- cubic CoPt in Pm-3m, No. 221: PBEsol formation energy from the elements 0.12 eV/atom; vs observed: CoPt (P4/mmm): formation enthalpy = -25 kJ/mol (thermochemical compilation)